rock-salt silver monochloride(001), 14.0 Å thick film by PBE+D3 => calculated min. direct gap 2.291 eV; vs lab value: bulk AgCl (Fm-3m): smallest direct gap 5.15 eV
hexagonal yttrium(III) oxide(0001) (space group No. 164), 11.6 Å thick film by HSEsol => calculated min. direct gap 5.656 eV; vs lab value: bulk Y2O3 (Ia-3): band gap 5.6 eV (approximate value)
4H-zinc monoselenide by HSE06@PBE => calculated min. direct gap 2.337 eV; vs lab value: ZnSe (F-43m): band gap 2.7 eV (bulk)
GaInNAs, (11-20) thin film, thickness ≈ 7 Å, indices referred to the ordered cell, Sb substituted for the outermost As by HSEsol => calculated min. direct gap 0.553 eV
cubic MoOSe(001) (space group No. 198), 11.1 Å thick film by DFT-r2SCAN (remark: doubtful: the gap is so narrow that the bands may be crossed or inverted) => calculated min. direct gap 0.224 eV
monoclinic Pb2SSe (space group No. 10) by PBE0@PBE => calculated min. direct gap 1.150 eV; vs lab value: PbS0.5Se0.5 (alloy, Fm-3m): band gap 0.33 eV (300 K)
wolframite-type magnesium wolframate by HSE06@PBE => calculated min. direct gap 5.255 eV; vs lab value: band gap 4.95 eV (77 K, excitation threshold of thermally stimulated luminescence)
monoclinic Cd4S3Se (space group No. 8) by PBE0@PBE => calculated min. direct gap 2.488 eV
orthorhombic Ga2SeS(100) (space group No. 31), 9.3 Å thick film by PBE0@PBE => calculated min. direct gap 2.970 eV
orthorhombic Ge2N2O(010) (space group No. 36), 11.7 Å thick film by HSE06@PBE => calculated min. direct gap 2.884 eV
M'-type yttrium orthotantalate by AM05 => calculated min. direct gap 4.337 eV; vs lab value: YTaO4 (C2/c): band gap 5.0 eV (transmittance)
monoclinic Al3Ga2As5(11-20) (space group No. 8), 8.0 Å thick film by DFT-HSE06 => calculated min. direct gap 2.184 eV
In6Se5S (space group Cm) by PBE0@PBE => calculated min. direct gap 1.717 eV
zinc-blende gallium monophosphide(110) (space group No. 216), 9.6 Å thick film by PBE+D3(BJ) => calculated min. direct gap 1.683 eV; vs lab value: bulk GaP (F-43m): smallest direct gap 2.78 eV (298 K, at zone centre)
2H-indium monoarsenide(10-10), 15.1 Å thick film by RPBE => calculated min. direct gap 0.404 eV; vs lab value: InAs (wurtzite, P63mc): band gap 0.44 eV (nanostructure, 300 K, polarized photocurrent spectroscopy)
orthorhombic AlGa2As3 (space group No. 44) by HSE06@PBE => calculated min. direct gap 1.712 eV
rutile tin(IV) oxide(100), 7.2 Å thick film by HSE06@PBE => calculated min. direct gap 3.153 eV; vs lab value: bulk SnO2 (rutile, P42/mnm): band gap 3.5 eV
tetragonal cadmium indium selenide (CdIn2Se4) (space group No. 121) by DFT-PBEsol => calculated min. direct gap 0.636 eV; vs lab value: CdIn2Se4 (P-42m): smallest direct gap 1.72 eV (photocurrent spectral response in a photoelectrochemical cell)
γ-GaSe (space group R3m) by HSE06@PBE => calculated min. direct gap 1.363 eV; vs lab value: band gap 2.0 eV
SnSi3 (space group P3m1), (11-20) surface, 4.1 Å film, hydrogen-capped by DFT-HSE06 => calculated min. direct gap 3.822 eV
zinc-blende gallium monoarsenide(110) (space group No. 216), 18.4 Å thick film by HSE06@PBE => calculated min. direct gap 1.514 eV; vs lab value: bulk GaAs (zincblende, F-43m): band gap 1.43 eV
ε-indium(II) selenide by HSE06@PBE => calculated min. direct gap 0.889 eV; vs lab value: band gap 1.31 eV (4 K, near-band-edge photoluminescence peak)
InP, (110) film, about 8 Å thick by DFT-PBEsol => calculated min. direct gap 1.263 eV
trigonal Cd2MgO3(11-20) (space group No. 156), 7.0 Å thick film by DFT-r2SCAN => calculated min. direct gap 1.487 eV